Relaxed structures from a DFT study of K on B's site in BN (F-43m)

They can include metastable forms and reference structures, such as a clean host or a free molecule. Learned potentials proposed many of the starting structures, and made any amorphous part.

A periodic cell (B139KN140, charge -2), relaxed in r2SCAN with forces of up to 0.18 eV/Å left:
280
Lattice="0 -10.829 -7.2194 10.829 7.2194 0 7.2194 0 10.829" pbc="T T T"
N 2.781 -8.054 -6.309
N 1.175 -9.653 -6.044
N 9.655 -4.781 -6.05
B 3.632 -9.012 -5.394
B 1.826 -7.197 -5.402
B 5.417 -7.222 -5.405
B 7.202 -5.43 -5.397
B 8.984 -3.674 -5.378
B 10.895 -1.761 -5.376
N 4.527 -8.116 -4.494
N 2.725 -6.302 -4.506
N 6.308 -6.326 -4.496
N 4.525 -4.511 -4.516
N 6.321 -2.705 -4.517
N 9.931 -2.712 -4.51
N 2.775 -9.919 -4.438
N 0.91 -8.048 -4.445
N 8.055 -4.518 -4.442
B 1.817 -9.003 -3.588
B 3.617 -7.213 -3.603
B 7.215 -7.228 -3.595
B 1.814 -5.412 -3.612
B 5.415 -5.415 -3.603
B 9.005 -5.431 -3.585
B 3.625 -3.615 -3.618
B 7.197 -3.612 -3.588
B 10.823 -3.607 -3.619
B 9.031 -1.809 -3.621
B 10.835 0.032 -3.586
N 2.713 -8.104 -2.692
N 6.318 -8.125 -2.695
N 4.515 -6.314 -2.704
N 8.112 -6.329 -2.686
N 2.724 -4.522 -2.717
N 6.305 -4.51 -2.692
N 9.919 -4.516 -2.698
N 4.534 -2.717 -2.72
N 8.119 -2.704 -2.701
N 11.726 -2.7 -2.706
N 6.321 -0.904 -2.712
N 9.923 -0.893 -2.703
N 8.119 0.9 -2.711
N 11.733 0.928 -2.689
B 3.607 -9.015 -1.802
B 5.414 -7.213 -1.804
B 3.616 -5.415 -1.805
B 7.213 -5.411 -1.802
B 10.825 -5.416 -1.804
B 1.823 -3.628 -1.82
B 5.417 -3.616 -1.802
B 9.023 -3.608 -1.806
B 12.623 -3.605 -1.815
B 3.635 -1.823 -1.822
B 7.222 -1.804 -1.806
B 10.825 -1.798 -1.81
B 5.415 -0.004 -1.807
B 9.021 0.003 -1.806
B 12.632 0.016 -1.799
B 7.219 1.802 -1.806
B 10.829 1.819 -1.798
N 1.174 -1.178 -1.176
N 4.503 -8.106 -0.911
N 8.124 -8.127 -0.898
N 2.704 -6.305 -0.9
N 6.319 -6.301 -0.914
N 9.924 -6.322 -0.898
N 4.527 -4.524 -0.9
N 8.121 -4.51 -0.901
N 11.726 -4.511 -0.903
N 2.778 -2.775 -0.91
N 6.319 -2.707 -0.901
N 9.924 -2.703 -0.902
N 13.512 -2.701 -0.922
N 4.521 -0.91 -0.906
N 8.119 -0.9 -0.899
N 11.722 -0.892 -0.905
N 6.316 0.897 -0.902
N 9.92 0.907 -0.901
N 8.115 2.698 -0.903
N 11.732 2.711 -0.901
N 9.932 4.506 -0.895
B 1.843 -1.847 -0.065
B 5.399 -9.007 -0.017
B 3.601 -7.205 -0.004
B 7.216 -7.197 -0.022
B 5.417 -5.412 -0.006
B 9.025 -5.416 0.002
B 12.631 -5.416 0
B 3.632 -3.632 -0.003
B 7.219 -3.61 0
B 10.828 -3.606 -0.004
B 14.41 -3.602 -0.029
B 5.413 -1.807 0.001
B 9.022 -1.803 -0.001
B 12.623 -1.795 -0.011
K 0.001 -0.001 0
B 3.601 -0.006 0.002
B 7.216 -0.001 0.003
B 10.822 0.009 -0.002
B 5.404 1.794 0.005
B 9.018 1.808 0.003
B 12.628 1.817 0.001
B 7.191 3.581 0.007
B 10.825 3.621 0.004
B 8.982 5.374 0.064
N 6.311 -8.052 0.836
N 15.27 -2.698 0.831
N 4.5 -6.296 0.893
N 8.125 -6.311 0.9
N 11.729 -6.321 0.899
N 2.702 -4.508 0.905
N 6.318 -4.51 0.902
N 9.928 -4.509 0.9
N 13.527 -4.512 0.895
N 4.518 -2.71 0.906
N 8.122 -2.707 0.903
N 11.728 -2.701 0.897
N 2.708 -0.898 0.897
N 6.317 -0.904 0.907
N 9.923 -0.899 0.902
N 13.515 -0.885 0.889
N 4.513 0.896 0.91
N 8.116 0.899 0.908
N 11.72 0.911 0.901
N 6.297 2.683 0.908
N 9.915 2.702 0.91
N 8.05 4.441 0.911
N 11.718 4.511 0.898
B 7.155 -8.988 1.765
B 5.397 -7.195 1.786
B 9.02 -7.231 1.812
B 7.22 -5.416 1.804
B 10.831 -5.415 1.801
B 5.413 -3.607 1.806
B 9.026 -3.611 1.803
B 12.637 -3.606 1.799
B 16.203 -3.546 1.763
B 3.598 -1.798 1.801
B 7.218 -1.806 1.806
B 10.828 -1.801 1.801
B 14.416 -1.784 1.783
B 5.409 -0.004 1.812
B 9.02 0 1.808
B 12.622 0.014 1.799
B 1.844 0.066 1.849
B 7.208 1.794 1.815
B 10.82 1.812 1.808
B 14.425 1.817 1.802
B 9.002 3.587 1.826
B 12.618 3.623 1.799
B 10.758 5.376 1.846
N 6.048 -9.66 2.437
N 8.117 -8.12 2.712
N 6.313 -6.308 2.7
N 9.936 -6.312 2.703
N 4.507 -4.508 2.705
N 8.126 -4.512 2.705
N 11.736 -4.51 2.701
N 15.335 -4.504 2.712
N 6.32 -2.709 2.709
N 9.929 -2.707 2.703
N 13.531 -2.699 2.696
N 4.516 -0.907 2.716
N 8.121 -0.906 2.71
N 11.728 -0.898 2.702
N 15.274 -0.83 2.694
N 6.314 0.894 2.718
N 9.921 0.9 2.712
N 13.512 0.927 2.704
N 8.108 2.686 2.725
N 11.721 2.709 2.714
N 13.527 4.516 2.706
N 11.719 6.325 2.714
N 9.913 4.444 2.78
B 16.205 -1.764 3.54
B 7.222 -7.228 3.604
B 10.861 -7.196 3.615
B 5.413 -5.414 3.605
B 9.031 -5.42 3.605
B 12.648 -5.408 3.61
B 7.222 -3.613 3.608
B 10.838 -3.612 3.602
B 14.45 -3.606 3.605
B 5.413 -1.808 3.612
B 9.027 -1.808 3.609
B 12.64 -1.802 3.601
B 3.633 0.005 3.641
B 7.217 -0.007 3.618
B 10.829 0 3.609
B 14.414 0.03 3.596
B 5.42 1.803 3.626
B 9.018 1.793 3.624
B 12.621 1.815 3.606
B 10.815 3.585 3.639
B 14.431 3.614 3.605
B 12.621 5.423 3.604
B 9.068 -8.985 3.676
N 8.129 -6.315 4.506
N 11.758 -6.299 4.513
N 6.318 -4.513 4.507
N 9.938 -4.515 4.503
N 13.54 -4.511 4.512
N 4.508 -2.71 4.51
N 8.127 -2.713 4.508
N 11.739 -2.709 4.501
N 15.339 -2.711 4.499
N 6.319 -0.908 4.517
N 9.931 -0.907 4.508
N 13.537 -0.895 4.501
N 17.154 -0.895 4.5
N 4.53 0.904 4.538
N 8.12 0.891 4.521
N 11.731 0.902 4.511
N 15.336 0.912 4.508
N 9.923 2.684 4.536
N 13.531 2.711 4.511
N 11.727 4.507 4.522
N 13.535 6.315 4.52
B 7.225 -5.425 5.403
B 10.845 -5.409 5.413
B 5.413 -3.61 5.411
B 9.034 -3.621 5.403
B 12.646 -3.609 5.408
B 7.223 -1.811 5.417
B 10.843 -1.811 5.402
B 14.452 -1.81 5.398
B 5.421 0 5.429
B 9.027 -0.009 5.421
B 12.644 -0.004 5.402
B 16.252 -0.006 5.402
B 7.22 1.799 5.427
B 10.825 1.793 5.424
B 14.439 1.808 5.412
B 9.02 3.596 5.427
B 12.631 3.61 5.417
B 14.436 5.413 5.416
N 8.128 -4.532 6.293
N 6.317 -2.715 6.307
N 9.945 -2.722 6.295
N 8.13 -0.913 6.311
N 11.755 -0.906 6.293
N 15.345 -0.903 6.309
N 6.319 0.903 6.321
N 9.933 0.892 6.318
N 13.539 0.902 6.311
N 17.144 0.91 6.316
N 11.73 2.702 6.32
N 15.339 2.71 6.315
N 13.535 4.51 6.32
N 15.337 6.314 6.313
B 7.227 -3.638 7.19
B 9.045 -1.827 7.195
B 12.647 -1.808 7.206
B 7.224 -0.005 7.231
B 10.859 -0.014 7.194
B 14.443 -0.004 7.212
B 9.019 1.788 7.233
B 12.636 1.802 7.22
B 16.242 1.806 7.217
B 10.824 3.602 7.224
B 14.442 3.613 7.223
B 16.251 5.419 7.227
N 8.133 -2.78 8.05
N 6.325 -0.898 8.116
N 10 -0.918 8.052
N 8.118 0.889 8.121
N 11.741 0.899 8.117
N 9.926 2.699 8.126
N 13.539 2.706 8.119
N 17.143 2.703 8.117
N 15.343 4.514 8.124
B 7.284 -1.848 8.982
B 9.067 -0.071 8.984
B 10.823 1.792 9.033
B 12.635 3.607 9.023
B 16.249 3.618 9.031
B 14.446 5.422 9.029
N 9.933 0.889 9.935
N 11.739 2.706 9.925
N 13.532 4.508 9.924

A periodic cell (B139KN140), relaxed in r2SCAN:
280
Lattice="0 -10.829 -7.2194 10.829 7.2194 0 7.2194 0 10.829" pbc="T T T"
K 10.83 -3.61 -6.722
N 2.777 -8.054 -6.306
N 1.217 -9.612 -6.116
N 9.611 -4.826 -6.118
B 3.649 -9 -5.399
B 1.834 -7.176 -5.403
B 5.415 -7.221 -5.407
B 7.181 -5.44 -5.401
B 8.915 -3.653 -5.354
B 10.873 -1.692 -5.354
N 2.764 -9.905 -4.454
N 0.924 -8.06 -4.457
N 4.525 -8.114 -4.496
N 2.722 -6.299 -4.503
N 6.305 -6.327 -4.497
N 4.518 -4.508 -4.509
N 8.064 -4.533 -4.456
N 6.318 -2.708 -4.511
N 9.937 -2.717 -4.526
B 1.822 -9.002 -3.574
B 3.616 -7.208 -3.599
B 7.212 -7.231 -3.595
B 1.809 -5.404 -3.605
B 5.407 -5.413 -3.6
B 9.004 -5.435 -3.572
B 3.613 -3.607 -3.609
B 7.191 -3.609 -3.582
B 10.826 -3.609 -3.605
B 9.022 -1.801 -3.611
B 10.83 0.034 -3.582
N 2.713 -8.108 -2.692
N 6.317 -8.125 -2.696
N 4.511 -6.313 -2.7
N 8.113 -6.328 -2.689
N 2.713 -4.513 -2.706
N 6.305 -4.511 -2.692
N 9.922 -4.515 -2.705
N 4.52 -2.709 -2.709
N 8.12 -2.706 -2.706
N 11.73 -2.702 -2.709
N 6.32 -0.904 -2.71
N 9.926 -0.898 -2.707
N 8.121 0.898 -2.711
N 11.732 0.921 -2.691
B 3.612 -9.018 -1.794
B 5.413 -7.216 -1.799
B 3.609 -5.41 -1.799
B 7.212 -5.413 -1.795
B 10.828 -5.418 -1.801
B 1.807 -3.613 -1.812
B 5.409 -3.609 -1.797
B 9.021 -3.608 -1.801
B 12.63 -3.609 -1.805
B 3.616 -1.808 -1.814
B 7.218 -1.802 -1.802
B 10.826 -1.8 -1.802
B 5.415 -0.001 -1.808
B 9.019 0.001 -1.803
B 12.633 0.013 -1.793
B 7.217 1.798 -1.809
B 10.825 1.815 -1.798
N 1.039 -1.043 -1.065
N 4.508 -8.114 -0.903
N 8.122 -8.125 -0.898
N 2.704 -6.309 -0.896
N 6.316 -6.308 -0.906
N 9.927 -6.319 -0.901
N 4.516 -4.516 -0.896
N 8.122 -4.509 -0.901
N 11.729 -4.512 -0.905
N 2.738 -2.737 -0.902
N 6.316 -2.705 -0.899
N 9.926 -2.705 -0.903
N 13.524 -2.705 -0.913
N 4.513 -0.901 -0.902
N 8.12 -0.903 -0.901
N 11.726 -0.897 -0.902
N 6.315 0.898 -0.904
N 9.921 0.903 -0.901
N 8.112 2.696 -0.906
N 11.725 2.712 -0.897
N 9.912 4.499 -0.904
B 1.812 -1.814 -0.062
B 5.408 -9.017 -0.003
B 3.606 -7.213 0.003
B 7.216 -7.209 -0.007
B 5.414 -5.413 0.002
B 9.026 -5.413 0.001
B 12.633 -5.416 -0.002
B 3.615 -3.617 0
B 7.219 -3.607 0.003
B 10.829 -3.608 0
B 14.426 -3.607 -0.013
B 5.412 -1.802 0.002
B 9.023 -1.804 0.002
B 12.629 -1.801 -0.003
B 3.611 0.008 -0.005
B 7.216 -0.003 0.002
B 10.823 0.003 0.002
B 5.409 1.797 -0.003
B 9.015 1.798 0.001
B 12.627 1.811 0.004
B 7.185 3.573 -0.006
B 10.813 3.607 -0.002
B 8.932 5.323 -0.026
N 6.317 -8.085 0.869
N 4.506 -6.307 0.902
N 8.126 -6.31 0.899
N 11.731 -6.317 0.898
N 2.7 -4.508 0.906
N 6.317 -4.509 0.904
N 9.929 -4.508 0.9
N 13.53 -4.515 0.896
N 4.511 -2.705 0.905
N 8.122 -2.706 0.903
N 11.731 -2.705 0.9
N 15.303 -2.707 0.865
N 2.706 -0.882 0.903
N 6.316 -0.903 0.906
N 9.925 -0.903 0.903
N 13.527 -0.896 0.898
N 4.513 0.905 0.909
N 8.115 0.896 0.906
N 11.724 0.905 0.904
N 6.299 2.688 0.906
N 9.912 2.698 0.909
N 8.052 4.442 0.914
N 11.706 4.513 0.903
B 7.186 -9.025 1.785
B 5.411 -7.21 1.795
B 9.028 -7.214 1.797
B 7.222 -5.413 1.804
B 10.833 -5.41 1.8
B 5.414 -3.608 1.807
B 9.026 -3.608 1.805
B 12.635 -3.609 1.8
B 16.242 -3.577 1.783
B 3.609 -1.803 1.804
B 7.22 -1.806 1.808
B 10.829 -1.805 1.805
B 14.432 -1.8 1.793
B 5.415 -0.003 1.81
B 9.022 -0.005 1.808
B 12.629 0.004 1.804
B 7.208 1.789 1.811
B 10.822 1.8 1.809
B 14.433 1.81 1.806
B 8.994 3.565 1.82
B 12.626 3.611 1.804
B 1.914 0.043 1.868
B 10.783 5.304 1.868
N 6.179 -9.79 2.543
N 8.135 -8.11 2.704
N 6.321 -6.314 2.706
N 9.937 -6.308 2.702
N 4.51 -4.51 2.707
N 8.126 -4.511 2.706
N 11.736 -4.51 2.703
N 15.329 -4.524 2.703
N 6.319 -2.708 2.709
N 9.929 -2.707 2.707
N 13.537 -2.709 2.703
N 4.514 -0.903 2.714
N 8.122 -0.905 2.709
N 11.732 -0.903 2.707
N 15.31 -0.869 2.704
N 6.314 0.895 2.716
N 9.923 0.897 2.712
N 13.526 0.911 2.708
N 8.107 2.686 2.721
N 11.724 2.705 2.713
N 13.529 4.516 2.704
N 11.718 6.329 2.696
N 9.902 4.452 2.764
B 16.236 -1.795 3.544
B 9.116 -8.934 3.583
B 7.233 -7.214 3.602
B 10.864 -7.186 3.603
B 5.418 -5.414 3.608
B 9.033 -5.409 3.606
B 12.641 -5.409 3.605
B 7.223 -3.61 3.61
B 10.834 -3.609 3.606
B 14.438 -3.619 3.602
B 5.418 -1.809 3.613
B 9.026 -1.807 3.612
B 12.638 -1.807 3.606
B 3.639 0 3.641
B 7.22 -0.008 3.618
B 10.83 -0.004 3.612
B 14.431 0.011 3.603
B 5.423 1.803 3.624
B 9.02 1.789 3.623
B 12.63 1.804 3.61
B 10.825 3.578 3.64
B 14.438 3.609 3.609
B 12.634 5.412 3.611
N 8.134 -6.311 4.512
N 11.751 -6.3 4.514
N 6.319 -4.512 4.511
N 9.934 -4.51 4.509
N 13.536 -4.516 4.515
N 4.51 -2.709 4.511
N 8.125 -2.711 4.511
N 11.737 -2.709 4.508
N 15.343 -2.728 4.508
N 6.317 -0.907 4.516
N 9.929 -0.907 4.512
N 13.541 -0.905 4.507
N 17.169 -0.901 4.509
N 4.525 0.904 4.531
N 8.121 0.894 4.519
N 11.733 0.899 4.513
N 15.345 0.904 4.51
N 9.924 2.689 4.529
N 13.535 2.708 4.511
N 11.729 4.509 4.514
N 13.536 6.317 4.513
B 7.224 -5.414 5.41
B 10.841 -5.402 5.416
B 5.416 -3.61 5.414
B 9.029 -3.612 5.411
B 12.636 -3.608 5.414
B 7.223 -1.809 5.418
B 10.836 -1.808 5.41
B 14.441 -1.807 5.408
B 5.422 -0.002 5.427
B 9.025 -0.009 5.421
B 12.641 -0.004 5.409
B 16.248 0.002 5.408
B 7.22 1.798 5.426
B 10.829 1.792 5.425
B 14.442 1.805 5.412
B 9.022 3.598 5.429
B 12.636 3.607 5.417
B 14.44 5.412 5.417
N 8.126 -4.521 6.307
N 6.317 -2.712 6.313
N 9.935 -2.714 6.308
N 8.126 -0.91 6.317
N 11.745 -0.905 6.305
N 15.347 -0.907 6.31
N 6.317 0.902 6.322
N 9.93 0.895 6.319
N 13.541 0.901 6.313
N 17.147 0.905 6.318
N 11.734 2.704 6.317
N 15.341 2.707 6.315
N 13.536 4.51 6.316
N 15.339 6.314 6.315
B 7.223 -3.622 7.206
B 9.034 -1.815 7.212
B 12.636 -1.804 7.215
B 7.222 -0.003 7.227
B 10.843 -0.009 7.208
B 14.44 -0.001 7.215
B 9.02 1.794 7.226
B 12.638 1.802 7.217
B 16.242 1.806 7.217
B 10.83 3.606 7.219
B 14.441 3.609 7.218
B 16.249 5.417 7.222
N 8.122 -2.746 8.086
N 6.318 -0.904 8.115
N 9.964 -0.905 8.087
N 8.122 0.898 8.118
N 11.739 0.902 8.117
N 9.929 2.707 8.119
N 13.539 2.705 8.118
N 17.141 2.702 8.119
N 15.34 4.509 8.119
B 7.252 -1.808 9.003
B 9.026 -0.037 9.005
B 10.835 1.804 9.016
B 12.635 3.608 9.016
B 16.241 3.603 9.017
B 14.434 5.412 9.015
N 9.939 0.913 9.925
N 11.739 2.712 9.922
N 13.531 4.505 9.921

A periodic cell (B139KN140, charge +2, atomic moments summing to 1.7 μB), relaxed in r2SCAN with forces of up to 0.12 eV/Å left:
280
Lattice="0 -10.829 -7.2194 10.829 7.2194 0 7.2194 0 10.829" pbc="T T T"
K 10.835 -3.601 -7.196
N 2.759 -8.073 -6.302
N 9.654 -4.783 -6.052
N 1.179 -9.651 -6.042
B 3.645 -9.012 -5.395
B 1.822 -7.184 -5.4
B 5.415 -7.22 -5.408
B 7.186 -5.428 -5.397
B 8.955 -3.618 -5.346
B 10.839 -1.732 -5.343
N 2.756 -9.915 -4.458
N 0.915 -8.07 -4.461
N 4.523 -8.117 -4.499
N 2.718 -6.305 -4.507
N 6.309 -6.323 -4.5
N 4.517 -4.509 -4.511
N 8.076 -4.523 -4.463
N 6.319 -2.703 -4.512
N 9.931 -2.711 -4.515
B 1.817 -9.008 -3.572
B 3.615 -7.213 -3.601
B 7.217 -7.227 -3.598
B 1.809 -5.413 -3.608
B 5.411 -5.413 -3.602
B 9.01 -5.428 -3.571
B 3.618 -3.611 -3.613
B 7.196 -3.602 -3.582
B 10.826 -3.609 -3.595
B 9.014 -1.795 -3.597
B 10.822 0.028 -3.58
N 2.711 -8.111 -2.693
N 6.319 -8.124 -2.698
N 4.514 -6.315 -2.703
N 8.118 -6.324 -2.691
N 2.716 -4.52 -2.71
N 6.31 -4.51 -2.695
N 9.923 -4.513 -2.7
N 4.525 -2.711 -2.71
N 8.118 -2.703 -2.701
N 11.729 -2.704 -2.704
N 6.316 -0.901 -2.706
N 9.922 -0.897 -2.701
N 8.118 0.901 -2.705
N 11.731 0.917 -2.694
B 3.608 -9.021 -1.801
B 5.416 -7.214 -1.805
B 3.615 -5.417 -1.801
B 7.218 -5.409 -1.798
B 10.831 -5.415 -1.797
B 1.819 -3.641 -1.815
B 5.418 -3.612 -1.796
B 9.022 -3.605 -1.796
B 12.628 -3.612 -1.804
B 3.643 -1.819 -1.815
B 7.218 -1.799 -1.797
B 10.823 -1.8 -1.797
B 5.419 0.001 -1.803
B 9.017 0.002 -1.797
B 12.631 0.009 -1.794
B 7.216 1.801 -1.805
B 10.824 1.807 -1.796
N 1.165 -1.172 -1.17
N 4.506 -8.113 -0.908
N 8.125 -8.124 -0.898
N 2.706 -6.311 -0.897
N 6.319 -6.308 -0.906
N 9.928 -6.317 -0.9
N 4.52 -4.518 -0.897
N 8.123 -4.51 -0.899
N 11.731 -4.512 -0.901
N 2.753 -2.753 -0.91
N 6.317 -2.706 -0.898
N 9.925 -2.704 -0.899
N 13.524 -2.705 -0.911
N 4.514 -0.905 -0.9
N 8.119 -0.9 -0.896
N 11.726 -0.897 -0.901
N 6.315 0.902 -0.9
N 9.922 0.905 -0.898
N 8.116 2.703 -0.901
N 11.73 2.71 -0.897
N 9.928 4.514 -0.895
B 5.401 -9.01 -0.029
B 3.603 -7.21 0.001
B 7.228 -7.195 -0.02
B 5.42 -5.411 0.001
B 9.029 -5.409 0.002
B 12.631 -5.418 0
B 3.633 -3.632 0.012
B 7.221 -3.607 0.005
B 10.829 -3.607 0.002
B 14.411 -3.617 -0.026
B 1.868 -1.871 -0.004
B 5.42 -1.807 0.007
B 9.023 -1.802 0.006
B 12.623 -1.801 -0.004
B 3.621 -0.002 0.003
B 7.217 -0.002 0.006
B 10.823 0.002 0.004
B 5.413 1.799 0.001
B 9.018 1.799 0.004
B 12.631 1.804 0.007
B 7.191 3.582 -0.003
B 10.824 3.598 0.005
B 8.953 5.345 0.008
N 6.306 -8.075 0.858
N 4.506 -6.304 0.901
N 8.126 -6.314 0.903
N 11.731 -6.317 0.901
N 2.705 -4.511 0.909
N 6.319 -4.512 0.907
N 9.928 -4.508 0.902
N 13.534 -4.514 0.901
N 4.515 -2.709 0.91
N 8.122 -2.706 0.906
N 11.732 -2.704 0.902
N 15.293 -2.695 0.855
N 2.702 -0.898 0.901
N 6.316 -0.904 0.909
N 9.926 -0.9 0.906
N 13.523 -0.893 0.897
N 4.511 0.899 0.909
N 8.118 0.901 0.907
N 11.726 0.906 0.906
N 6.304 2.695 0.908
N 9.92 2.704 0.909
N 8.07 4.463 0.917
N 11.722 4.516 0.901
B 7.213 -8.96 1.74
B 16.176 -3.605 1.737
B 5.402 -7.185 1.793
B 9.035 -7.21 1.799
B 7.225 -5.408 1.806
B 10.831 -5.409 1.8
B 5.42 -3.611 1.812
B 9.026 -3.606 1.806
B 12.629 -3.609 1.801
B 3.619 -1.814 1.818
B 7.222 -1.806 1.81
B 10.827 -1.804 1.806
B 14.405 -1.789 1.79
B 5.419 -0.006 1.813
B 9.023 -0.002 1.809
B 12.624 0.007 1.807
B 7.212 1.791 1.811
B 10.826 1.801 1.812
B 14.433 1.811 1.811
B 9.006 3.574 1.824
B 12.637 3.602 1.818
B 1.875 0.009 1.879
B 10.818 5.346 1.875
N 6.049 -9.663 2.437
N 8.119 -8.127 2.714
N 6.317 -6.314 2.707
N 9.932 -6.313 2.706
N 4.512 -4.513 2.711
N 8.124 -4.511 2.709
N 11.733 -4.51 2.705
N 15.343 -4.508 2.712
N 6.32 -2.711 2.712
N 9.928 -2.705 2.709
N 13.534 -2.704 2.704
N 4.515 -0.908 2.716
N 8.123 -0.904 2.712
N 11.731 -0.9 2.708
N 15.296 -0.854 2.696
N 6.316 0.896 2.717
N 9.925 0.901 2.712
N 13.525 0.914 2.711
N 8.112 2.692 2.718
N 11.728 2.707 2.715
N 13.535 4.51 2.711
N 11.724 6.323 2.707
N 9.913 4.465 2.758
B 9.096 -8.955 3.621
B 7.222 -7.207 3.609
B 10.857 -7.192 3.605
B 5.415 -5.41 3.614
B 9.029 -5.409 3.607
B 12.636 -5.408 3.607
B 7.222 -3.611 3.612
B 10.831 -3.607 3.605
B 14.428 -3.607 3.608
B 5.42 -1.812 3.614
B 9.025 -1.806 3.611
B 12.631 -1.801 3.609
B 16.178 -1.738 3.601
B 3.637 -0.007 3.641
B 7.221 -0.008 3.615
B 10.829 0 3.612
B 14.415 0.028 3.616
B 5.423 1.802 3.621
B 9.023 1.794 3.619
B 12.629 1.807 3.616
B 10.832 3.585 3.641
B 14.441 3.605 3.617
B 12.642 5.406 3.623
N 8.125 -6.317 4.512
N 11.745 -6.305 4.514
N 6.317 -4.514 4.515
N 9.932 -4.512 4.508
N 13.538 -4.509 4.514
N 4.512 -2.712 4.514
N 8.124 -2.711 4.515
N 11.736 -2.707 4.509
N 15.347 -2.712 4.506
N 6.318 -0.907 4.518
N 9.929 -0.904 4.514
N 13.538 -0.899 4.511
N 17.154 -0.905 4.508
N 4.523 0.902 4.53
N 8.122 0.897 4.519
N 11.731 0.903 4.516
N 15.341 0.906 4.516
N 9.926 2.695 4.526
N 13.536 2.707 4.516
N 11.733 4.51 4.518
N 13.539 6.314 4.519
B 7.218 -5.416 5.412
B 10.838 -5.404 5.414
B 5.412 -3.613 5.415
B 9.028 -3.616 5.406
B 12.634 -3.605 5.415
B 7.22 -1.811 5.412
B 10.836 -1.806 5.406
B 14.432 -1.795 5.421
B 5.42 -0.005 5.42
B 9.028 -0.003 5.413
B 12.638 0.003 5.412
B 16.236 0.01 5.424
B 7.223 1.802 5.417
B 10.831 1.801 5.421
B 14.437 1.807 5.42
B 9.028 3.604 5.425
B 12.637 3.607 5.42
B 14.439 5.405 5.418
N 8.124 -4.524 6.308
N 6.316 -2.712 6.316
N 9.936 -2.715 6.305
N 8.126 -0.909 6.318
N 11.743 -0.902 6.307
N 15.341 -0.901 6.318
N 6.319 0.901 6.323
N 9.93 0.898 6.32
N 13.536 0.904 6.319
N 17.143 0.906 6.322
N 11.733 2.707 6.319
N 15.339 2.707 6.319
N 13.536 4.509 6.32
N 15.34 6.312 6.317
B 7.213 -3.638 7.195
B 9.041 -1.823 7.188
B 12.639 -1.801 7.216
B 7.222 -0.004 7.209
B 10.857 0.004 7.197
B 14.434 0.004 7.224
B 9.034 1.809 7.215
B 12.636 1.807 7.22
B 16.235 1.805 7.223
B 10.833 3.612 7.218
B 14.435 3.605 7.219
B 16.236 5.403 7.212
N 8.134 -2.758 8.075
N 6.322 -0.9 8.126
N 9.975 -0.917 8.078
N 8.118 0.894 8.128
N 11.734 0.903 8.123
N 9.927 2.707 8.123
N 13.536 2.707 8.122
N 17.142 2.705 8.123
N 15.34 4.511 8.123
B 7.225 -1.874 8.958
B 9.091 -0.01 8.96
B 10.838 1.813 9.018
B 12.634 3.61 9.018
B 16.232 3.599 9.019
B 14.429 5.405 9.016
N 9.924 0.896 9.935
N 11.734 2.709 9.926
N 13.533 4.51 9.925
